At the r²SCAN+U level, V$_3$Ca$_3$Sr$_2$O$_{13}$ (space group P6$_3$/m) shows a ΔE$_f$ of -2.97 eV atom⁻¹.
At the r2SCAN level, AlBeFe (space group C2) shows an average volume per atom of 11.2 Å3/atom.
According to derived from HSE06, and from the study of a defect (r²SCAN, against HSE06's band edges), a vanadium atom occupying a Ga lattice site in AlGa$_7$P$_8$ (space group F$\bar{4}$3m) has a distance of the V acceptor transition level from the nearest band edge of 0.48 eV.
At the HSE06 level, W$_2$PbSrO$_8$ (space group I$\bar{4}$) shows a computed smallest direct gap of 5.17 eV and a computed band gap with SOC of 4.45 eV.
At the r2SCAN level, Ni$_2$CoN (space group Cmmm) shows a density of 7.94 g cm⁻³, a formation energy with respect to competing phases of 120 meV per atom, a cohesive energy of 4.60 eV atom⁻¹ and a density of states at the Fermi energy of 0.77 per eV per atom.
At the r2SCAN level, a neutral missing Ga atom in Ga$_4$Gd$_{12}$O$_{23}$ (space group Pm) (Ga-rich conditions) shows an E$_f$ of 2.53 eV.
At the r2SCAN level, Ga$_3$SnRu$_4$B$_8$O$_{24}$ (space group P$\bar{1}$) shows a density of 5.50 g cm⁻³, a cohesive energy of 5.87 eV atom⁻¹ and a density of states at the Fermi energy of 0.089 per eV per atom.
According to an optimally tuned hybrid with spin-orbit coupling, ZnMgSe$_2$ (space group Pmn2$_1$) has a computed bandgap of 3.78 eV.
According to r²SCAN+rVV10, GaBeZnCuS$_4$ (space group P222$_1$) has a modulus of rigidity of 44 GPa and a Young's modulus E of 114 GPa.
At the HSE06 level, Tb3AsSe3 (space group I4132) (remark: 4f levels left out) shows a computed smallest direct gap of 0.98 eV and a computed band gap with SOC of 0.84 eV.
According to HSE06, BaMgPF (space group P4/nmm) has a computed smallest direct gap of 2.46 eV, a computed band gap with SOC of 2.43 eV, a density of 3.96 g cm⁻³ and a formation energy with respect to competing phases of -18 meV per atom.
At the r2SCAN level, Be$_2$Ta$_3$Si(010) (space group Fddd) shows a surface energy per unit area of 2.83 J/m2.
According to r2SCAN, SnHf$_2$O$_5$ (space group Pca2$_1$) has a density of 8.78 g cm⁻³, a formation energy with respect to competing phases of 30 meV per atom and a cohesive energy of 6.95 eV atom⁻¹.
According to r²SCAN, against HSE06's band edges, H in an interstitial position in BeTe (space group Pnma) has a donor energy level below the bottom of the conduction band of 2.01 eV, an acceptor charge transition level referenced to the VBM of 0.78 eV, a depth of the deepest CTL from the closest band edge of 0.78 eV and a formation energy of interstitial H⁺ with the Fermi level at the valence band maximum of 0.83 eV.
According to r2SCAN, LiSbS$_2$ (space group Pnma) has a bulk modulus of 32 GPa.
According to r2SCAN, Mg$_2$YLa$_3$Te$_2$Se$_6$ (space group P2$_1$/c) has a ΔE$_f$ of -1.90 eV atom⁻¹.
According to r2SCAN, Ta11CrGe24 (space group C222) has a computed bandgap of 0.00 eV.
At the r²SCAN+D4 level, GeSe (space group Cmcm) (orbitals: Ge Se) shows an IP of the freestanding monolayer of 4.78 eV, a vacuum level difference across the freestanding monolayer of 0.00 eV, a computed E$_g$(monolayer) − E$_g$(bulk) of 0.00 eV, a net magnetic moment per unit area of a freestanding monolayer of 0 μB per nm² and an exfoliation energy of 15.3 meV Å⁻².
According to r²SCAN+rVV10, GaPHCl (space group P-3m1) has a bulk modulus of 24 GPa.
At the r2SCAN level, Dy$_2$O$_3$ (space group Pbcn) shows a modulus of rigidity of 73 GPa and a Young's modulus E of 190 GPa. When Dy2O3 (Ia-3) is measured, the Young's modulus is 170.5 GPa (ceramic, pore-free). When Dy2O3 (Mn2O3 type, Ia-3) is measured, the shear modulus is 64.4 GPa (polycrystal, 298 K, resonance).
At the r2SCAN level, C14 Mg$_2$Ca shows a modulus of rigidity of 23 GPa and a Young's modulus E of 55 GPa. Measurements on it find a shear modulus of 21.3 GPa (single crystal, Hill average of measured single-crystal elastic constants).
According to r2SCAN, In$_3$Cu$_3$Pd$_4$Ni$_2$ (space group P$\bar{1}$) has a bulk modulus of 155 GPa.
At the HSE06 level, CuYOTe (space group P4/nmm) shows a computed smallest direct gap of 2.67 eV and a computed band gap with SOC of 1.91 eV.
At the r2SCAN level, Pt$_2$Y$_3$Ge$_3$(010) (space group Cmcm) shows a work function Φ of 3.15 eV.